Calculated properties

When rhombohedral Ge5Si3 [R3m] ([11-20] axis strained uniaxially by +1.2%) is calculated with DFT (LDA), the theoretical minimum direct band gap is 0.508 eV.

We ran DFT-PBEsol on Nb4W [I4/m] (+1.5% biaxial strain in the (001) plane) (remark: without LO-TO splitting) and found that its ω_max(Γ) is 222 cm-1.

When HfTaInAl [P4mm] is calculated with DFT-HSE06, the cell volume per atom is 19 Å^3/atom.

When Be [P63/mmc] is calculated with DFT-PBEsol, the phonon-limited basal-plane resistivity at 300 K is 3.368 μΩ·cm, the 300 K lattice-scattering resistivity along c is 4.341 μΩ·cm, the total EPC strength λ is 0.175 and the electron mean free path at 300 K is 57.95 nm. Experiment gives it a resistivity of 3.21 μΩ cm (in the basal plane, 293 K, critical evaluation of published data), a resistivity of 3.58 μΩ cm (hexagonal, single crystal, along c, 273 K) and an electron–phonon coupling constant of 0.24 (recommended thermodynamic lambda).

When monoclinic Na2Al2S3Te [C2] is calculated with DFT-r2SCAN, the one-third of the trace of the high-frequency dielectric tensor is 4.173 and the orientationally averaged refractive index in the long-wavelength limit is 2.043.

When monoclinic Ca3AlGa2Si2NbO14 [C2] ([100] axis strained uniaxially by +1%) is calculated with PET-MAD-S 1.6 (machine-learned potential), the cell volume per atom is 12 Å^3/atom.

When tetragonal Ta3Tl intermetallic [P4/mmm] (external pressure of 3 GPa) is calculated with DFT-PBEsol, the theoretical VBM–CBM gap is 0.0 eV.

We ran DFT-PBEsol on half-Heusler HfRhAs [F-43m] and found that its min. optical phonon freq. at Γ (imag. as negative) is 179.0 cm-1.

We ran DFT-PBEsol on LuBiO3 [R-3] (at 4 GPa) and found that its min. optical phonon freq. at Γ (imag. as negative) is 107.2 cm-1, its one-third of the trace of the high-frequency dielectric tensor is 5.774, its orientationally averaged refractive index in the long-wavelength limit is 2.403 and its birefringence Δn (ne − no) is -0.040.

When orthorhombic AlBNP [Pmm2] is calculated with MS-B86bl, the average DOS within approximately ±0.2 eV of the Fermi level is 0.151 states/eV per atom and the average band velocity magnitude at EF is 8.918 10⁵ m/s.

When tetragonal HfAg5 intermetallic [P4/mmm] (+2% isotropic strain within the (001) plane) is calculated with mBEEF, the cell volume per atom is 18 Å^3/atom.

When tetragonal Ca2PtIn intermetallic [P4/mmm] is calculated with DFT-HSE06 (remark: doubtful: it relaxed to a cell whose proportions differ from the given one's by over 8%), the average DOS within approximately ±0.2 eV of the Fermi level is 0.382 states/eV per atom, the average band velocity magnitude at EF is 7.079 10⁵ m/s, the arithmetic mean of the Voigt and Reuss shear moduli is 21.21 GPa, the aggregate Young's modulus Y (VRH) is 54.52 GPa, the elastic stiffness coefficient c11 is 61.80 GPa and the elastic stiffness coefficient c12 is 31.93 GPa.